DFT results

| Formula | Symmetry | Case | Theory | Remark | Result | lab value |
|---|---|---|---|---|---|---|
| Fe5Pd7(1 0 0) surface | C2/m, no. 12 | 13.2 Å thick film | GGA-PBEsol | - | density of states within about 0.2 eV of the Fermi energy 0.851 states/eV per atom; near-E_F spin polarization -56.83 %; highest spin moment of any atom 3.185 μ_B | - |
| PbAl2ZrO6(10-10) surface | P-3m1, no. 164 | 11.9 Å thick film | r²SCAN | - | electron affinity 2.91 eV | - |
| α-WP2 | - | - | r²SCAN | - | unit cell dimension a 8.482 angstrom; b-axis lattice constant 3.190 angstrom; lattice constant c 7.475 angstrom; conventional unit-cell parameter β 119.3 deg | a = 8.49, b = 3.162, c = 7.456 Å (alpha, monoclinic OsGe2-type, single crystal, single-crystal X-ray diffraction, on the paper's own axes) |
| Ge7Si6C3 | R3m | - | PET-OMAD-S (machine-learned potential) | - | isotropic shear modulus μ (Hill approximation) 50.99 GPa; aggregate Young's modulus Y (VRH) 130.2 GPa; elastic constant C11 157.4 GPa; elastic constant C12 54.59 GPa; elastic constant C13 60.02 GPa; elastic constant C33 221.4 GPa | - |
| La2Pd3IrSn4 | P-4m2, no. 115 | neutral La vacancy (V_La), supercell of 30 atoms | HSE | - | density of states within about 0.4 eV of the Fermi energy 0.436 states/eV per atom | - |
| ZrRh2 | Pnma, no. 62 | - | GGA-PBEsol | without LO-TO splitting | highest-frequency Γ mode without LO–TO splitting 229 1/cm | - |
| ScNiAl | P31m, no. 157 | neutral Ni vacancy (V_Ni) (6-fold site), supercell of 27 atoms | r2SCAN+rVV10 | - | density of states within about 0.4 eV of the Fermi energy 0.609 states/eV per atom | - |
| BaMn2Bi2(1 0 0) surface | I4/mmm, no. 139 | 9.1 Å thick film | GGA-PBEsol | not the ground state | density of states within about 0.2 eV of the Fermi energy 0.917 states/eV per atom; near-E_F spin polarization -22.00 %; highest spin moment of any atom 3.699 μ_B | - |
| Hf2ZrN2(11-20) surface | R3m, no. 160 | 9.6 Å thick film | HSE | - | WF 3.41 eV | - |
| InSbTe2 | P2_1/m, no. 11 | 2D form, thickness 1 layer | rVV10 | - | enthalpy of formation -0.07 eV/atom | - |
| ZrVSi2O7 | C2, no. 5 | neutral Cu interstitial defect (Cu_i), supercell of 33 atoms | EV93 | - | cell spin magnetic moment 8.004 μ_B; highest spin moment of any atom 2.573 μ_B | - |
| Ag3Te | P63/mmc | (0001) surface, 4.7 Å film | r²SCAN | - | surface energy 0.66 J/m2 | - |
| La8SbP3Te4 | R-3m, no. 166 | As substitutional on P (As_P), substituted fraction x = 1/6 | r²SCAN | - | energy of substitution -0.01 eV | - |
| TiAu3Zn2 | P4/mmm, no. 123 | Cu substitutional on Zn (Cu_Zn), substituted fraction x = 1/8 | GGA-PBEsol | - | density of states within about 0.4 eV of the Fermi energy 0.535 states/eV per atom; near-E_F spin polarization 5.61 %; cell spin magnetic moment 3.278 μ_B; highest spin moment of any atom 0.653 μ_B | - |
| AlB3N4 | P-43m, no. 215 | neutral B vacancy (V_B), supercell of 32 atoms | N12 | - | cell spin magnetic moment 3.002 μ_B; highest spin moment of any atom 0.442 μ_B | - |
| CaSc2Zn9 | C2/m, no. 12 | - | HSE | doubtful: it includes the strain energy of another functional's geometry | enthalpy of formation -0.29 eV/atom | - |